Calculated properties

[optB86b-vdW] Ti2GaN in P63/mmc, hexagonal: atomic volume = 13 Å³ per atom
[DFT-PBEsol] Cs3Sb2I9 in P-3m1, trigonal: atomic volume = 44 Å³ per atom [observed: volume = 46.04 Å³/atom (diffraction)]
[DFT-PBEsol] AlB2-type CrB2 in P6/mmm: formation energy = -0.4 eV atom⁻¹ [observed: formation enthalpy = -125.4 kJ/mol (298 K)]
[BLYP] monoclinic HfO2 in P21/c, monoclinic: atomic volume = 12 Å³ per atom [observed: volume = 11.53 Å³/atom (diffraction)]
[hybrid DFT (HSE06)] AlB2-type MgB2 in P6/mmm: atomic volume = 10 Å³ per atom [observed: volume = 9.68 Å³/atom (diffraction)]
[vdW-DF2] GdCd4O(BO3)3 in Cm, monoclinic: lattice parameter along the a axis = 8.137 Å, unit-cell parameter b = 16.199 Å, c-axis length = 3.613 Å, lattice angle β = 100.17 °
[DFT (r2SCAN)] alpha-Co in P63/mmc, hexagonal: atomic volume = 11 Å³ per atom [observed: volume = 11.07 Å³/atom (diffraction)]
[r2SCAN+rVV10 with independent particles and HSE06's gap, where absorption reaches 1 per μm] CsBi4Te6 in C2/m, monoclinic, geometry: r2SCAN-rVV10: theoretical E_g (optical) = 1.00 eV [observed: band gap = 0.08 eV (approximate)]